According to PBEsol, Zn4HfSiO8 [I-4] has a V/N of 12.4 Å³/atom.

At the PET-OMat-S (machine-learned potential) level, bcc Fe [Im-3m] (+1.5% uniaxial strain along [110]) shows a V/N of 11.5 Å³/atom. In experiments on unstrained Fe (Im-3m), the volume is 11.78 Å³/atom (298 K, diffraction).

At the rigid-ion Morse (force field) level, SnSiO4 [Pmn21] (+1.5% biaxial strain in the (100) plane) shows a V/N of 10.3 Å³/atom.

At the PBE level, CaZn2PBi [Pmmm] shows a V/N of 24.2 Å³/atom.

According to PET-MAD-S 1.6+D3(BJ) (machine-learned potential), WMoS3Se [P3m1] (+1% biaxial strain in the (0001) plane) has a V/N of 18.9 Å³/atom.

At the PET-OMat-S (machine-learned potential) level, In2GaAs3 [Imm2] shows a V/N of 27.6 Å³/atom.

According to MACE-MPA-0 (machine-learned potential), Sc4Al3N7 [Immm] has a V/N of 10.3 Å³/atom.

According to SevenNet-0 (machine-learned potential), Cs2LiAsBr6 [P4/mmm] has a V/N of 34.6 Å³/atom.

At the MACE-MPA-0 (machine-learned potential) level, ZrNbO4 [P-4m2] shows a V/N of 11.3 Å³/atom.

According to r2SCAN, Sn4SiGe3 [P3m1] (-1.5% biaxial strain in the (0001) plane) has a V/N of 27.7 Å³/atom.

At the PBEsol+D3(BJ) level, Hg3Zn3STe5 [P3m1] shows a V/N of 29.3 Å³/atom.

At the PBEsol level, GaAlO3 [R-3] shows a V/N of 9.2 Å³/atom.

According to PBEsol, InGaAsSb [Pmm2] (at 2 GPa) has a V/N of 22.1 Å³/atom.

At the SevenNet-0 (machine-learned potential) level, BaGa2HfO6 [I-42m] shows a V/N of 12.0 Å³/atom.

According to r2SCAN, TiWN2 [P3m1] has a V/N of 10.0 Å³/atom.

At the PET-MAD-S 1.6+D3(BJ) (machine-learned potential) level, HgPSe3 [C2/m] shows a V/N of 25.3 Å³/atom. In the lab, HgPSe3 (C2/c) shows a volume of 25.06 Å³/atom (diffraction).

At the r2SCAN level, chalcopyrite MgSnAs2 [I-42d] shows a V/N of 27.6 Å³/atom.

At the PET-OMat-S+D3(BJ) (machine-learned potential) level, HgZnTe2 [P3m1] shows a V/N of 31.6 Å³/atom.

At the MEAM (force field) level, PdNi [R-3m] (+0.75% biaxial strain in the (0001) plane) shows a V/N of 13.3 Å³/atom.

At the PET-OMat-S (machine-learned potential) level, FePb2TaO6 [Fm-3m] (-2% biaxial strain in the (111) plane) shows a V/N of 12.4 Å³/atom.

According to PET-OMat-S (machine-learned potential), SbGaPAs [Pmm2] has a V/N of 27.1 Å³/atom.

According to SevenNet-l3i5 (machine-learned potential), Bi4O3S3 [P2/m] has a V/N of 20.9 Å³/atom.

According to PBEsol, cubic perovskite PbSnO3 has a V/N of 13.5 Å³/atom. As measured, PbSnO3 (Fd-3m) has a volume of 15.39 Å³/atom (diffraction).

At the LDA level, MgCdS2 [R-3m] (-1.5% biaxial strain in the (0001) plane) shows a V/N of 18.0 Å³/atom.

At the PBEsol level, B2 CoSi shows a V/N of 10.5 Å³/atom.

At the PET-MAD-S 1.6 (machine-learned potential) level, GeTaCSn [P3m1] (at 12 GPa) shows a V/N of 17.0 Å³/atom.

At the MACE-MPA-0 (machine-learned potential) level, SnCdZn2O4 [Pm] shows a V/N of 14.7 Å³/atom.

According to r2SCAN, Ta3W2C5 [I4/mmm] has a V/N of 10.9 Å³/atom.

At the LDA level, NaBiSe2 [P4/mmm] shows a V/N of 25.1 Å³/atom.

According to PBEsol, Bi3Sb2Te5 [R-3m] (+2% uniaxial strain along [0001]) has a V/N of 31.3 Å³/atom.

At the SevenNet-l3i5 (machine-learned potential) level, Mg5Zn2O7 [C2/m] shows a V/N of 9.8 Å³/atom.

At the PBE+D3(BJ) level, Mo2TeS3 [Cm] shows a V/N of 19.0 Å³/atom.